1. α-cristobalite SiO2 (P41212): DFT-r2SCAN calculated band gap 6.17 eV [experiment: SiO2 (phase not stated): band gap 9.0 eV (300 K)]
2. Mg2Cd2Zn2SO5 (Cm): HSE06@PBE calculated band gap 1.12 eV
3. tetragonal HfZrSi2O8 (#119): PBEsol0 calculated band gap 7.35 eV
4. rhombohedral CdGeSe2 (#160), nanosheet, 1-layer slab: HSE06@PBE calculated band gap 0.86 eV
5. RbGeCl3 (P21/m): SCAN calculated band gap 3.94 eV [experiment: optical gap 3.9 eV (powder, UV-visible absorption edge)]
6. C16 Zr2Ni (I4/mcm), (101) surface, 10.0 Å film: rVV10 calculated band gap 0.00 eV [experiment: bulk Zr2Ni (I4/mcm): band gap 0 eV (a metal, no gap)]
7. trigonal Al3BAs4 (#156): DFT-HSE06 calculated band gap 0.94 eV
8. monoclinic InGaAl4N6 (#8): rSCAN calculated band gap 2.81 eV
9. rhombohedral Si3C (#160), (11-20) facet, 9.9 Å thick film: DFT-PBE calculated band gap 0.00 eV
10. GaB2As3 (Imm2), (100) surface, 7.2 Å film: PBE0@PBE calculated band gap 1.88 eV
11. PtPdGe2 (Pmn21), (010) surface, 11.4 Å film: DFT (LDA) calculated band gap 0.00 eV
12. WZ GaAs, (11-20) facet, 10.0 Å thick film: HSE06@PBE calculated band gap 1.80 eV [experiment: GaAs (phase not stated): band gap 1.42 eV (approximate, undoped)]